First-principles data

With r2SCAN+rVV10, we obtain for CsHo2Ag3Te5 (Cmcm) an rms displacement of Cs along the a axis at 298 K of 0.144 Å, a root mean square displacement (RMSD) of Cs along the crystallographic b axis at 298 K of 0.138 Å, a root mean square atomic displacement (Cs, ∥ c, 298 K) of 0.138 Å, an rms displacement of Ag along the a axis at 298 K of 0.148 Å, a root mean square displacement (RMSD) of Ag along the crystallographic b axis at 298 K of 0.145 Å and a root mean square atomic displacement (Ag, ∥ c, 298 K) of 0.160 Å. Calculations on p-type carriers in BaGeOF4 (Pbcm, orthorhombic) with HSE06 with spin–orbit coupling yield a thermopower at 600 K for a doping level of 1e+18 cm⁻³ of 747 μV/K, a thermopower at 600 K for a doping level of 1e+19 cm⁻³ of 549 μV/K, a thermopower at 600 K for a doping level of 1e+20 cm⁻³ of 349 μV/K and a thermopower at 600 K for a doping level of 1e+21 cm⁻³ of 143 μV/K. Calculations on Sr2SmSbO6 (P2_1/c, monoclinic) with r2SCAN yield an rms displacement of Sb along the a axis at 298 K of 0.054 Å, a root mean square displacement (RMSD) of Sb along the crystallographic b axis at 298 K of 0.053 Å, a root mean square atomic displacement (Sb, ∥ c, 298 K) of 0.053 Å, an rms displacement of O along the a axis at 298 K of 0.090 Å, a root mean square displacement (RMSD) of O along the crystallographic b axis at 298 K of 0.092 Å and a root mean square atomic displacement (O, ∥ c, 298 K) of 0.092 Å. With r2SCAN, we obtain for NaMgBO3 (C2/c, monoclinic) a volume of 10 Å3/atom. When NaMgBO3 (C2/c) is measured, the volume is 10.02 Å³/atom (295 K, diffraction). Calculations on Y2C electride (R-3m, rhombohedral) with r2SCAN+rVV10 yield a root mean square atomic displacement (Y, ∥ c, 298 K) of 0.074 Å, a square root of the mean-square displacement (MSD) of Y along an axis normal to c at 298 K of 0.078 Å, a root mean square atomic displacement (C, ∥ c, 298 K) of 0.091 Å and a square root of the mean-square displacement (MSD) of C along an axis normal to c at 298 K of 0.084 Å. Calculations on NpCl3 (P63/m) with r2SCAN+rVV10 yield an E_hull of 0.0 meV atom⁻¹, a cohesive energy of 4.75 eV atom⁻¹, a density of 5.65 g/cc and a formation energy per atom including spin-orbit coupling of -2.469 eV atom⁻¹. In the lab, NpCl3 (P63/m) shows a density of 5.6 g/cm³ (298 K) and a formation enthalpy of -904 kJ/mol, or -2.34 eV/atom (hexagonal, 298 K). With r2SCAN with spin–orbit coupling, we obtain for holes in AuAsO3 (C2/m) (remark: The undoped crystal's own electrons and holes change the coefficient by 10 μV/K or more up to 10²⁰ per cm³ at 300 K, up to 10²⁰ at 600 K and up to 10²¹ at 900 K, and the second set's often at heavier doping and lower temperature too. Those values, of which some even have their sign reversed, hang on the overlap, and on giving electrons and holes the same relaxation time. r2SCAN can close a real gap. HSE06 gives these bands a gap of 0.30 eV) a thermopower at 300 K for a doping level of 1e+18 cm⁻³ of 1 μV/K, a thermopower at 300 K for a doping level of 1e+19 cm⁻³ of 14 μV/K, a thermopower at 300 K for a doping level of 1e+20 cm⁻³ of 85 μV/K and a thermopower at 300 K for a doping level of 1e+21 cm⁻³ of 26 μV/K. With HSE06 with spin–orbit coupling, we obtain for conduction electrons in ZnInAsTe (R3m, rhombohedral) a maximum S²σ/τ at 300 K of 0.99 ×10¹⁰ W/(m K² s), a maximum S²σ/τ at 600 K of 2.7 ×10¹⁰ W/(m K² s) and a maximum S²σ/τ at 900 K of 5.0 ×10¹⁰ W/(m K² s). Calculations on GeAsP (P2_1, monoclinic) (at 600 kelvin) with r2SCAN+rVV10 yield a lattice thermal conductivity along the a axis within a single 100 nm grain of 4.5 W/(m·K), a lattice thermal conductivity along the b axis within a single 100 nm grain of 5.0 W/(m·K) and a c-axis κ_ph within one 100 nm crystallite of 0.94 W/(m·K). Calculations on ZnTe (P6_3mc, hexagonal) with r2SCAN with spin–orbit coupling yield an undoped conductivity σ divided by scattering time τ at 900 K of 0.00016 ×10¹⁸ per Ω m s. Calculations on p-type carriers in SrGeWO6 (P312, trigonal) with r2SCAN with spin–orbit coupling (remark: The holes are so heavy that they may hop rather than move in bands, which the calculation assumes) yield a thermopower at 900 K for a doping level of 1e+18 cm⁻³ of 907 μV/K, a thermopower at 900 K for a doping level of 1e+19 cm⁻³ of 709 μV/K, a thermopower at 900 K for a doping level of 1e+20 cm⁻³ of 510 μV/K and a thermopower at 900 K for a doping level of 1e+21 cm⁻³ of 313 μV/K. With r2SCAN, we obtain for TaAs2 (C2/m, monoclinic) a percent change in lattice parameter a per 1% change in volume of 0.28, a percent change in lattice parameter b per 1% change in volume of 0.42 and a percentage change in lattice constant c for a volume change of 1% of 0.32. Calculations on Ca4Al3CrSiBO14 (P1, triclinic) with r2SCAN+U and HSE06 (remark: signs depend on the cell's orientation) yield a piezoelectric charge constant (d21) of 0.9 pC/N, a piezoelectric charge constant (d22) of -0.3 pC/N, a piezoelectric charge constant (d23) of 1.1 pC/N, a piezoelectric charge constant (d24) of 3.5 pC/N, a piezoelectric charge constant (d25) of 10.2 pC/N and a piezoelectric charge constant (d26) of -4.6 pC/N. With r2SCAN, we obtain for Er3Ir3Ga8 (Immm, orthorhombic) a Δ_SC (no 4f moments) of 0.14 meV, a superconducting gap spread without 4f moments of 45 %, a London magnetic penetration depth with 4f moments neglected of 81 nm, a superconducting coherence length without 4f magnetic moments of 380 nm, a renormalized Sommerfeld coefficient γ_0(1 + λ_ep) of 22 mJ/(K² mol of formula units) and a total density of states at E_F (spin up + spin down) of 0.44 per eV per atom. Calculations on Ca2CuAl3 (P6_3/mmc, hexagonal) with r2SCAN yield a phonon energy at 50% accumulation of the 77 K electrical resistivity of 18 meV. Calculations on RbYTe2 (P63/mmc) (at 600 K) with r2SCAN+rVV10 yield a phonon frequency below which 50% of the heat is carried for a grain size of 100 nm of 52 cm^-1 and a phonon frequency below which 90% of the heat is carried for a grain size of 100 nm of 108 cm^-1.